DFT results

Calculations on C15 CaPt2 [Fd-3m] with SevenNet-0 (machine-learned potential) yield an average volume per atom of 19.2 A^3/atom.
With DFT (PBEsol), we obtain for NiCu2Al3 [P4/mmm] a ΔHf of -0.37 eV per atom.
With DFT (PBEsol), we obtain for AlB2-type hafnium diboride [P6/mmm] a calculated density of 11.38 g/cm3, an average nearest-neighbour interatomic distance of 2.036 angstrom, a lattice constant a of 3.127 angstrom, a c lattice constant of 3.448 angstrom and a Hf-site bond length averaged over the 12 nearest neighbours of 2.496 angstrom. In the lab, it shows a density of 11.21 g/cm³ and a = 3.141, c = 3.47 Å (ZrB2 type, hexagonal, X-ray diffraction).
Calculations on RbBiS2 [R-3m] with DFT (PBEsol) (remark: without LO-TO splitting) yield a top zone-centre optical mode of 250 cm-1.
Calculations on ZrRuNb2N4 [P-6m2] with DFT (PBEsol) yield a softest optical mode frequency at q = 0 (negative if unstable) of -295.5 cm-1.
Calculations on rhombohedral lanthanum aluminate [R-3c] (+0.5% (0001) biaxial strain) with PET-OMat-S (machine-learned potential) yield an average volume per atom of 11.2 A^3/atom. When unstrained LaAlO3 (R-3c) is measured, the volume is 10.85 Å³/atom (diffraction).
Calculations on rocksalt scandium monosulfide [Fm-3m] with DFT (PBEsol) (remark: doubtful) yield an electron-phonon resistivity at 300 K of 27.8 uOhm cm. In the lab, it shows a resistivity of 20 μΩ cm (300 K).
With PBE+D2, we obtain for magnesium oxide a calculated minimum direct band gap of 4.869 eV. As measured, it has a band gap of 7.8 eV (rock-salt, approximate).